Simulation summary

Task: estimate the AM05 result for PdNi₂InSb in P3m1 (remark: without LO-TO splitting).
Answer: highest Γ-point phonon frequency 277 1/cm

Task: estimate the r2SCAN+D3(BJ)-ATM result for strontium carbonate in R3m (uniaxially strained by -1% along [11̄00]) (remark: without LO-TO splitting).
Answer: highest Γ-point phonon frequency 1447 1/cm
Experiment gives unstrained SrCO3 (Pnma) a highest zone-centre phonon of 1546 cm⁻¹ (298 K, Raman spectroscopy).

Q: What does PET-OMAD-S (machine-learned potential) give for tetragonal LaVO4 in I41/amd (remark: without LO-TO splitting)?
A: The highest Γ-point phonon frequency is 842 1/cm.
In the lab, LaVO4 (P21/c) shows a highest zone-centre phonon of 882 cm⁻¹ (single crystal, polarized Raman).

Task: estimate the PET-OMat-S (machine-learned potential) result for Y₂ZnFe₃ in R3̄m (remark: without LO-TO splitting).
Answer: highest Γ-point phonon frequency 228 1/cm

Q: What does r2SCAN give for BaCu₂As₂ in P4/nmm (remark: without LO-TO splitting)?
A: The highest Γ-point phonon frequency is 188 1/cm.

Task: estimate the PET-OMat-S (machine-learned potential) result for SrPb₂Bi in P4/mmm (-1.6% biaxial strain parallel to (110)) (remark: without LO-TO splitting).
Answer: highest Γ-point phonon frequency 121 1/cm

Task: estimate the LDA result for gray arsenic in R3̄m (uniaxially strained by -1% along [112̄0]) (remark: without LO-TO splitting).
Answer: highest Γ-point phonon frequency 234 1/cm
As measured, unstrained As (R-3m) has a highest zone-centre phonon of 257 cm⁻¹ (A1g mode, crystalline As, Raman spectroscopy).

Q: What does PET-OMAD-S (machine-learned potential) give for ScNi2Si2 in I4/mmm (remark: without LO-TO splitting)?
A: The highest Γ-point phonon frequency is 478 1/cm.

Task: estimate the r2SCAN result for CoNiPd in Imm2 (remark: without LO-TO splitting).
Answer: highest Γ-point phonon frequency 243 1/cm

Task: estimate the r2SCAN result for MnCo in Pm3̄m (remark: without LO-TO splitting).
Answer: highest Γ-point phonon frequency 279 1/cm

Task: estimate the r2SCAN result for Ga₃N₂P in P31m (remark: without LO-TO splitting).
Answer: highest Γ-point phonon frequency 642 1/cm

Task: estimate the r2SCAN result for In₂AlN₃ in P3m1 (external pressure of 5 GPa) (remark: without LO-TO splitting).
Answer: highest Γ-point phonon frequency 785 1/cm